C6H9ClN2O6P2 (P-1): calculated and measured properties

### Volume
| source | value | notes |
|---|---|---|
| r2SCAN+rVV10 | 10.04 Å³/atom | calculated |
| experiment | 10.31 Å³/atom | 100 K, diffraction |